Calculated properties

- Hf2PdNi3Al2 in P-4m2: PET-OMat-S (machine-learned potential) C11 189.1 GPa, C12 141.3 GPa, C13 140.9 GPa, C33 193.4 GPa, C44 -0.13 GPa
- Pb3ZnSTe2Se in Pm: PET-OMAD-S (machine-learned potential) volume 29.8 A^3/atom
- manganese iron germanide (Mn2FeGe) in F-43m: HSE03 calculated band gap Eg 0.00 eV
- intermetallic MgTi2Pt2 in Immm, keeping the MgSc2Pt2 lattice: AM05 net magnetic moment μ 0.13 μ_B/atom
- In4PAsSb2 in P-42m: SG4 E_form -0.05 eV per atom
- Ti6MoWCo4 in I4/mmm: r2SCAN cell parameter a 4.304 Å, c 18.01 Å, density ρ 7.991 g/cm^3, mean nearest-neighbour distance 2.606 Å
- Cs2Li4PSb in Pmm2: PBEsol E_form -0.55 eV per atom
- BeCdGe2As4 in I-4, -2% uniaxial strain along [001]: HSE06 calculated minimum vertical band gap 1.199 eV, strain energy per atom 2.221 meV per atom, uniaxial tensile stress (negative in compression) -1.554 GPa
- calcium lead hafnium oxide (CaPbHf2O6) in Imm2, (100) biaxial strain, ε = +1%: r2SCAN (remark: without LO-TO splitting) maximum zone-center phonon frequency (no LO-TO splitting) 792 cm⁻¹
- barium hafnium nitride (BaHfN2) in P4/nmm: PET-OMat-S (machine-learned potential) E_form -1.40 eV per atom
- Nb in Im-3m, +2% biaxial strain in the (001) plane, other dimensions held: r2SCAN mean nearest-neighbour distance 2.898 Å, d_min(Nb–first shell) 2.898 Å, distance from Nb to its farthest first-shell neighbor 2.898 Å
- nickel germanide (Ni7Ge) in Fm-3m: MS-B86bl E_form -0.15 eV per atom
- Sr2ZnAl6 in C2/m, on the lattice of Ca2ZnAl6: r2SCAN mean nearest-neighbour distance 2.739 Å, ⟨dNN⟩ (Sr site, 17-fold coordination) 3.389 Å
- LiLaOS in P4/nmm: PBEsol (remark: doubtful: two programs disagree under PBEsol) κL,c(300 K) 3.357 W m⁻¹ K⁻¹
- Hf2SiGe in Pmn2_1: PET-OMat-S (machine-learned potential) volume 17.8 A^3/atom
- tin zinc selenide (SnZnSe2) in R3m: rVV10 (remark: without LO-TO splitting) maximum zone-center phonon frequency (no LO-TO splitting) 224 cm⁻¹
- LiIn2SbTe2 in I-4m2: PET-OMAD-S (machine-learned potential) E_form -0.41 eV per atom
- Cu3SbS4 in P-43m: revTPSS volume 19.5 A^3/atom; vs expt.: Cu3SbS4 (I-42m): volume 19.49 Å³/atom (diffraction)
- intermetallic TaRhRu in P6_3/mmc: RPA@r2SCAN E_form -0.38 eV per atom
- lanthanum nickel silicide (LaNi2Si2) in I4/mmm: LDA+U electronic density of states near the Fermi level (within about 0.4 eV) 0.791 states/eV per atom
- intermetallic BaAu in P6_3/mmc: r2SCAN electronic density of states near the Fermi level (within about 0.2 eV) 0.613 states/eV per atom, ⟨vF⟩ 4.303 10⁵ m/s
- AgIr7 in P4/mmm, -0.5% biaxial strain in the (110) plane: HSE12s+SOC electronic density of states near the Fermi level (within about 0.2 eV) 0.668 states/eV per atom, strain energy per atom 1.137 meV per atom, average in-plane stress (σxx + σyy)/2 (tensile > 0) -2.657 GPa
- Be3Zn3S5Se in P3m1, -1% biaxial strain in the (0001) plane: PBEsol strain energy per atom 1.849 meV per atom, average in-plane stress (σxx + σyy)/2 (tensile > 0) -1.752 GPa
- FeB-type MnB in Pnma: PBEsol (remark: without LO-TO splitting) maximum zone-center phonon frequency (no LO-TO splitting) 779 cm⁻¹
- Li2Nb2Se3S in P3m1: MS2 calculated minimum vertical band gap 1.163 eV
- Zn4InGaO7 in P63/mmc, -3.6% biaxial strain in the (11-20) plane: r2SCAN volume 11.4 A^3/atom
- platinum manganese boride (PtMn3B2) in Fmm2: MACE-MPA-0 (machine-learned potential) lowest optical phonon frequency at Γ (imaginary shown as negative) -167.5 cm⁻¹
- BeAg2SnTe4 in I-4: r2SCAN CBM effective mass 0.23 m0
- AlB4N5 in R3m: r2SCAN E_form -1.17 eV per atom
- Ir3Pd3Ge2Si in Amm2: MACE-MPA-0 (machine-learned potential) (remark: without LO-TO splitting) maximum zone-center phonon frequency (no LO-TO splitting) 382 cm⁻¹
- tetragonal WO3 in P4/ncc, +1.5% axial strain in the [110] direction: HSE06 lowest optical phonon frequency at Γ (imaginary shown as negative) -236.4 cm⁻¹
- PbSi3Ge4 in Pm: GFN1-xTB (tight binding) (remark: without LO-TO splitting) maximum zone-center phonon frequency (no LO-TO splitting) 414 cm⁻¹